SnBiSbTe4, sheet, +3% uniaxial strain in its plane, at right angles to a shortest lattice vector, other dimensions held / PBEsol / ionization potential: 5.12 eV
CrZnSe2 (P3m1, No. 156) / PET-OMat-S (machine-learned potential) / Hill-averaged shear modulus GH: 11.14 GPa / polycrystalline Young's modulus (Hill): 31.29 GPa / elastic constant C11: 71.44 GPa / elastic constant C12: 45.63 GPa / elastic constant C13: 42.01 GPa / elastic constant C33: 88.90 GPa
ottemannite Sn2S3, biaxially strained by +3% in the (010) plane, cell otherwise fixed / r2SCAN / harmonic mean of the directional hole effective masses: 0.869 mₑ
wurtzite GaP (P63mc, No. 186) / HSE03 / calculated electronic band gap: 2.03 eV; vs observed: GaP (P63mc): band gap 2.19 eV (nanostructure, film, 10 K, photoluminescence excitation)
rutile-type RhO2, using the RuO2 cell parameters / PBEsol / bulk resistivity × MFP, c direction: 11.70 10⁻¹⁶ Ω m²
Bi3Se4 (R-3m, No. 166) / PBE+D3(BJ) / average DOS within approximately ±0.2 eV of the Fermi level: 0.397 states/eV per atom
MgHf2O5 (Cmcm), +0.75% uniaxial strain along [001] / PBEsol / a: 3.930 Å / b-axis length: 10.24 Å / unit cell dimension c: 10.44 Å / D_calc: 7.296 g/cm^3 / avg. NN distance rNN: 2.009 Å / distance from magnesium to the closest atom in its first coordination shell: 2.001 Å
Cu2O (Pn-3m, No. 224), shear strain of +4.5% between the [001] and [110] directions / PBEsol / strain energy: 0.326 meV/atom
Ru, (11-20) in-plane biaxial strain of -3.6% / WC (remark: without LO-TO splitting) / highest-frequency Γ mode without LO–TO splitting: 329 1/cm
Sr2HfSnO6 (P4/m), +1% biaxial strain in the (001) plane / PBEsol / out-of-plane strain normal to (001): -0.556 %
Ga2CO (P3m1) / PBE / a: 3.338 Å / unit cell dimension c: 5.318 Å / D_calc: 5.420 g/cm^3 / avg. NN distance rNN: 1.990 Å / distance from gallium to the closest atom in its first coordination shell: 1.956 Å / maximum first-shell bond length around gallium: 2.158 Å
rock-salt NbN / PBE / formation energy from the elements: -1.18 eV per atom; vs observed: NbN (ε, hexagonal, P63/mmc): formation enthalpy -234 kJ/mol
ordered Li0.25Na1.75O (C2/m, No. 12) / PBE+D4 / harmonic mean of the directional hole effective masses: 1.105 mₑ
WSe2 (P63/mmc, No. 194), using the WS2 cell parameters / rVV10 / calculated Eg (direct): 1.453 eV; vs observed: WSe2 (P63/mmc): smallest direct gap 1.69 eV (as the energy of the A exciton, extrapolated to 0 K, by reflectance contrast spectroscopy, on a flake 20 nm thick)
LuRh2As2 (P4/nmm, No. 129) / MACE-MPA-0 (machine-learned potential) (remark: doubtful: it relaxed to a cell whose proportions differ from the given one's by over 8%) / formation energy from the elements: -0.79 eV per atom
LaPbAlNbO6 (F-43m), +2% biaxial strain in the (111) plane / PBE+rVV10L / calculated electronic band gap: 0.00 eV
Pb3Si7 (I-4m2, No. 119), using the Sn3Si7 cell parameters / optB88-vdW / calculated electronic band gap: 0.00 eV
ordered Ga0.5Al0.5Sb (P3m1, No. 156) / PBEsol / D_calc: 4.877 g/cm^3 / avg. NN distance rNN: 2.656 Å / a: 4.329 Å / unit cell dimension c: 7.136 Å / mean distance d_avg of the 4 nearest atoms from the Sb site: 2.659 Å
ordered W0.5Mo0.5Si2 (C2/m, No. 12) / PET-OMAD-S (machine-learned potential) / V/N: 13.3 Å³ per atom
TiCu (P3m1, No. 156) / EAM (force field) / elastic constant C44: 34.89 GPa / ν_VRH: 0.364 / polycrystalline P-wave velocity: 4.942 km s⁻¹ / polycrystalline shear wave velocity: 2.288 km s⁻¹ / Debye temperature from elastic constants: 309.1 K; vs observed: Cu0.5Ti0.5 (alloy, amorphous): Debye temperature 326 K (calorimetric, melt-spun ribbon, from low-temperature T^3 term, pulse calorimetry); TiCu (amorphous): Poisson's ratio 0.36 (293 K)
GaAl3N4 (Cm), -1% biaxial strain in the (001) plane / HSE06@PBE / calculated Eg (direct): 4.959 eV; vs observed: Al0.75Ga0.25N (alloy, wurtzite, P63mc): band gap 5.25 eV (film, 300 K, deep-UV photoluminescence)
CaMn2PAs (P3m1, No. 156), at 4 GPa / PBEsol / average DOS within approximately ±0.2 eV of the Fermi level: 0.685 states/eV per atom / spin polarisation near the Fermi level: 22.43 % / maximum atom-resolved spin moment: 2.758 μB
Zr2GeSiO8 (I-4), -3.6% uniaxial strain along [001] / PBEsol / strain energy: 12.18 meV/atom / uniaxial stress σ (positive in tension): -10.72 GPa
ordered Mg0.5Cd0.25Zn0.25S (Cm, No. 8) / r²SCAN+D4 / harmonic mean of the directional hole effective masses: 0.619 mₑ
ordered PbS0.25Se0.5Te0.25 (C2/m, No. 12), uniaxial strain ∥ [010]: +1% / PBEsol / calculated electronic band gap: 0.25 eV
epsilon-Cu3Sn (Pmmn), +2.4% biaxial strain in the (001) plane, other dimensions held / PBEsol / avg. NN distance rNN: 2.625 Å / distance from tin to the closest atom in its first coordination shell: 2.743 Å / maximum first-shell bond length around tin: 2.795 Å
pyrite-type RuS2 (Pa-3), +1.5% biaxial strain in the (001) plane / HSE06@PBE / calculated electronic band gap: 1.70 eV; vs observed: unstrained RuS2 (laurite, Pa-3): band gap 1.4 eV (approximate value)
DyRuSi (Pnma, No. 62), using the DyCoSi cell parameters / PBE / net magnetic moment μ: 1.65 μB per atom
WMoS4 (P-3m1), -0.5% biaxial strain in the (0001) plane / GFN1-xTB (tight binding) (remark: doubtful: it relaxed to a cell whose proportions differ from the given one's by over 8%) / strain energy: 0.580 meV/atom / mean in-plane stress (negative in compression): -1.085 GPa
ordered YGaAl0.5In0.5N3 (P1, No. 1), +1.5% strain along [001], no Poisson relaxation / PET-OMAD-S (machine-learned potential) / strain energy: 2.092 meV/atom / uniaxial stress σ (positive in tension): 3.260 GPa
InAl2P3 (P3m1, No. 156) / PBE+D4 / calculated electronic band gap: 1.39 eV
PbBi2S2Te2 (R-3m) / r²SCAN+rVV10+SOC / V/N: 30.1 Å³ per atom